| compound | space group | case | functional | mean atomic volume [Å³/atom] | experiment |
|---|---|---|---|---|---|
| ZrSn3S5Te3 | P3m1 | external pressure of 0.5 GPa | r2SCAN+D3(BJ) | 26 | - |
| NpB2Ge | R-3m | - | DFT (PBEsol) | 15 | - |
| La3RhZn3Sn2 | P-62m | - | DFT (PBEsol) | 23 | - |
| NbW3Mo | Fmm2 | uniaxially strained by +2% along [010] | DFT (r2SCAN) | 16 | - |
| La2TaN3O | Immm | - | DFT (r2SCAN) | 15 | - |
| wurtzite ZnPo | - | - | BLYP | 35 | ZnPo (F-43m): volume 31.39 Å³/atom (diffraction) |
| KTlHg2Sb2 | P-3m1 | - | hybrid DFT (HSE06) | 34 | - |
| CdGaPSe | R3m | - | vdW-DF2 | 27 | - |